zinc blende gallium(III) arsenide by r²SCAN+D3(BJ) => mean atomic volume 22.6 Å³ per atom [experimental value: volume 22.59 Å³/atom (diffraction)]
D022 TaGa3 by DFT (PBEsol) => mean atomic volume 15.4 Å³ per atom [experimental value: volume 16.05 Å³/atom (diffraction)]